Simulation summary

Compound, Space group, Functional, Result, lab value
AgTlTe2, I-4m2, r²SCANh, unit-cell edge length a 3.550 angstrom; c 18.845 angstrom, "a = 3.92, c = 15.22 Å (298 K)"
orthorhombic LaInO3, Pnma, SCAN, unit-cell edge length a 5.929 angstrom; length of lattice vector b 8.239 angstrom; c 5.724 angstrom, "a = 5.94, b = 8.216, c = 5.723 Å (295 K, diffraction, on the paper's own axes)"